Computed values

CaZn₂As₂ (space group P-3m1), (10-11) surface, slab thickness = 12.9 Å
functional: PW91
conduction band minimum below the vacuum level: 3.7 eV

MgGa2SnN4 (space group Pm)
functional: DFT (PBEsol)
avg. distance from Ga to its 4 NNs: 1.985 Å

hcp Ru (space group P63/mmc)
functional: EAM (force field)
atomic volume: 14 Å³ per atom
measured: volume = 13.57 Å³/atom (diffraction)

Mn₃Ir (space group P6₃/mmc), (10-10) surface, slab thickness = 4.5 Å
functional: WC
remark: doubtful
calculated Eg: 0.0 eV
measured: bulk Mn3Ir (L12 (AuCu3 type), Pm-3m): band gap = 0 eV (metallic, no gap)

In4YGaAl6N12 (space group P1), neutral Ga-on-In antisite (site 1 of 4), 24-atom cell
functional: HSE06@PBE
calculated largest Eg near the Fermi energy: 2.921 eV
calculated energy gap between occupied and unoccupied states: 2.921 eV

CdZnSSe (space group P3m1), (11-20) surface, 6.0 Å film
functional: DFT-LDA
conduction band minimum below the vacuum level: 3.8 eV

Sn₂SiGe₃ (space group P3m1), neutral missing Ge atom (VGe) (next to 1 Ge and 3 Sn), 24 atoms per supercell, pure elements as reference
functional: SevenNet-0 (machine-learned potential)
energy of formation: 0.5 eV

Cu₂InAlO₄ (space group C2/m), neutral H in an interstitial position (Hᵢ), biaxial ε∥ = -0.5%, (001) plane in the ordered lattice's basis, cell size 32 atoms, μi at pure-element values
functional: DFT (PBE)
remark: doubtful: it includes the strain energy of another functional's geometry
energy of formation: 0.7 eV

SrMgCuSb₂ (space group P3m1), (11-20) surface, slab thickness = 4.4 Å
functional: PET-OMAD-S (machine-learned potential)
γ_surf: 0.5 J m⁻²

Heusler VMn₂Al (space group Fm-3m), (110) surface, slab thickness = 10.1 Å
functional: DFT (PBEsol)
remark: doubtful
DOS within ~0.2 eV of EF: 0.882 states/eV per atom
spin polarization near the Fermi level: -39.56 %
largest single-site spin moment (m_max): 2.321 μB

In₂Ga₃PAs₄ (space group I-4m2), (100) surface, slab thickness = 6.1 Å
functional: PET-OMat-S (machine-learned potential)
γ_surf: 0.6 J m⁻²

Cs2IBr (space group I4/mmm), neutral I-on-Br antisite, under -0.8% of biaxial strain in the (001) plane, 32-atom cell, from the pure elements
functional: LAK
remark: doubtful: it includes the strain energy of another functional's geometry
energy of formation: 0.6 eV